DFT results

SnGe2Si2 in R3m (at 4 GPa) was studied in GGA-PBE, where its ΔV/V equals -5.591 %.
Within MACE-MPA-0 (machine-learned potential), KYHf2O6 in P4/mmm (remark: without LO-TO splitting) is found to have a highest phonon wavenumber at q = 0 (without LO–TO splitting) of 813 cm^-1.
Within GGA-PBEsol, AgBGe in P6_3/mmc, No. 194 is found to have a mean density of states in a window of roughly ±0.2 eV centred on E_F of 0.155 states/eV per atom.
In the lab, unstrained CaMgSi (Pnma) shows a band gap of 0.26 eV (photoemission). Within HSE, calcium magnesium silicide in P4/nmm, No. 129 (on the lattice of BaMgSi) is found to have a calculated direct band gap of 0.614 eV.